Calculated properties

1. zinc blende InSb: r2SCAN elastic constant C33 63.5 GPa, elastic constant C44 29.5 GPa, elastic constant C66 29.5 GPa [experiment: C44 30.7 GPa (single crystal, 298 K)]
2. fluorite-type SrCl$_{2}$ (Fm$\bar{3}$m): PBEsol (remark: without LO-TO splitting) highest zone-center phonon frequency 180 cm⁻¹
3. Al$_{2}$Be$_{3}$Si$_{6}$O$_{18}$ beryl: vdW-DF3-opt2 bulk modulus 175 GPa [experiment: bulk modulus 176 GPa (beryl, single crystal, 298 K, adiabatic)]
4. B2 RuSc: r2SCAN+rVV10 volume 16.1 Å³ per atom [experiment: volume 16.43 Å³/atom (diffraction)]
5. chalcopyrite CdSiAs$_{2}$: r2SCANh volume 23.8 Å³ per atom
6. hcp Sc: LDA bulk modulus 62 GPa [experiment: bulk modulus 56.7 GPa (α, hcp, 300 K)]
7. C15 Rh$_{2}$Lu (Fd$\bar{3}$m): r2SCAN cohesive energy 5.83 eV per atom
8. Fe$_{2}$YbO$_{4}$ (R$\bar{3}$m): BLYP volume 12.9 Å³ per atom [experiment: volume 12.33 Å³/atom (diffraction)]
9. Cs3Sb2Br9 (P-3m1): LDA volume 33.9 Å³ per atom [experiment: volume 37.80 Å³/atom (diffraction)]
10. LaPdBi (F-43m): PBEsol calculated band gap 0.30 eV [experiment: band gap 0.05 eV (polycrystal, thermal activation of resistivity above room temperature)]
11. TeCl$_{4}$ (C2/c): r2SCANh calculated band gap 3.96 eV
12. scheelite YLiF$_{4}$, r2SCAN-optimized structure: HSE06 calculated band gap 10.32 eV [experiment: band gap 10.48 eV]
13. Bi3O4Cl (C2/c): BEEF-vdW formation energy -1.29 eV per atom
14. HfGeO$_{4}$ (I4$_{1}$/a): optB86b-vdW elastic constant C33 336 GPa, elastic constant C44 79.9 GPa, elastic constant C66 101 GPa
15. HoN (Fm$\bar{3}$m), r2SCAN-optimized structure: HISS (remark: 4f levels left out) calculated band gap 1.40 eV [experiment: HoN (Fm-3m): smallest direct gap 1.48 eV (film, optical spectroscopy)]
16. rock salt CaO: PBE (remark: without LO-TO splitting) highest zone-center phonon frequency 255 cm⁻¹ [experiment: highest zone-centre phonon 311 cm⁻¹]
17. orthorhombic GeS (Pnma): HSEsol calculated band gap 1.59 eV [experiment: band gap 1.65 eV (orthorhombic, direct)]
18. montebrasite (LiAlPO$_{5}$H): HSEsol electronic permittivity 2.62
19. hcp Lu: RPBE volume 30.4 Å³ per atom [experiment: volume 29.69 Å³/atom (diffraction)]
20. olivine-type Cd$_{2}$GeO$_{4}$ (Pnma): HSE06+D3 calculated band gap 2.90 eV [experiment: band gap 3.15 eV (powder, photoelectrolysis spectra)]
21. rhombohedral GaF$_{3}$, r2SCAN-optimized structure: B3LYP calculated least direct gap 7.91 eV [experiment: band gap 9.8 eV]
22. monoclinic GaTlSe$_{2}$: OFR2 lattice constant a 10.742 Å, lattice constant b 10.732 Å, lattice constant c 15.578 Å, cell angle β 100.48 degrees [experiment: a = 10.772, b = 10.771, c = 15.636 Å (monoclinic layered, literature crystal structure, on the paper's own axes)]
23. sulvanite NbCu$_{3}$S$_{4}$: PBE+D3 lattice constant a 5.414 Å [experiment: a = 5.501 Å (powder XRD)]
24. β-K3AlF6 (I4/m): RPBE lattice constant a 13.931 Å, lattice constant c 8.941 Å
25. ScGdS$_{3}$ (Pnma): r2SCAN spin moment of Gd 6.98 μB
26. CeB4 (P4/mbm): AM05 net magnetic moment 0.00 μB per atom
27. cubic ZrBaO$_{3}$, geometry optimized at the r²SCAN-D4 level: r2SCAN electronic permittivity 4.48 [experiment: electronic permittivity 4]
28. scheelite-type BaWO4 (I41/a): r2SCAN, Reuss's bound at 300 K bulk modulus 60 GPa [experiment: bulk modulus 57 GPa]
29. cubic RbBH$_{4}$ (F$\bar{4}$3m): r2SCAN+rVV10 volume 13.5 Å³ per atom
30. GaSm$_{4}$SbS$_{9}$ (Aea2): rev-vdW-DF2 formation energy -1.66 eV per atom
31. VLaI$_{5}$O$_{16}$ (P2$_{1}$/c): vdW-DF2 net magnetic moment 0.04 μB per atom
32. HoMnO3 (P63cm): revTPSS (remark: 4f moments left out) net magnetic moment 0.27 μB per atom